DFT results

PBE gives TiVSi4 (Amm2) (-1.5% uniaxial strain along [001]) a calculated band gap of 0.00 eV. HSE06@PBE predicts that epsilon-In2S3 has a calculated band gap of 1.46 eV. Measurements on In2S3 (beta, tetragonal, I41/amd) find a band gap of 2.0 eV (single crystal, optical absorption). HSE06 predicts that TiPt2Se6 (P-3m1) has a calculated band gap of 0.00 eV. rev-vdW-DF2 gives Sc2Ge2Te5 (P-3m1) (+1.5% biaxial strain in the (0001) plane, other dimensions held) a calculated band gap of 0.77 eV. HSE06@PBE gives AlBN2 (P-4m2) (+1% biaxial strain in the (100) plane) a calculated band gap of 4.39 eV. PBE0@PBE predicts that WMoO6 (P21) has a calculated band gap of 3.62 eV. PBE0 gives ordered Sr0.5Ca0.5TiO3 (I-42m) a calculated band gap of 4.48 eV. PBE gives Pt7GeSi (P3m1) a calculated band gap of 0.00 eV. PBE0@PBE predicts that GaAl2PAs2 (P3m1) (+2% biaxial strain in the (0001) plane, other dimensions held) has a calculated band gap of 2.59 eV. vdW-DF-cx predicts that Pb2HfZrO6 (R3m) (+2.4% biaxial strain in the (11-20) plane, other dimensions held) has a calculated band gap of 3.02 eV. HSE06@PBE gives ordered GaTe0.25Se0.75 (P3m1) (+0.75% uniaxial strain along [1-100]) a calculated band gap of 1.02 eV. HSE06@PBE predicts that B20 RuSi (-3% uniaxial strain along [111]) (remark: doubtful: the step to a band edge, which was taken from another method's bands, may not hold here) has a calculated band gap of 0.25 eV. Experimentally, unstrained RuSi (P213) has a band gap of 0.31 eV (activated resistivity). HSE06 gives a two-dimensional structure of SnIn2Te4 a calculated band gap of 0.00 eV. PBEsol predicts that TiMo2SnSe8 (C2/m) (-3% uniaxial strain along [001]) has a calculated band gap of 0.00 eV. HSE06@PBE predicts that In3GaAl2P6 (P3m1) (+3.38% shear strain between [11-20] and [0001]) has a calculated band gap of 1.59 eV. PBEsol gives a two-dimensional structure of ZnAl2Se4 a calculated band gap of 1.13 eV.